C10H8N2S2 (C2221): calculated and measured properties

### Volume
| source | value | notes |
|---|---|---|
| r2SCAN+rVV10 | 10.7 Å³/atom | calculated |
| measured | 11.14 Å³/atom | 120 K, diffraction |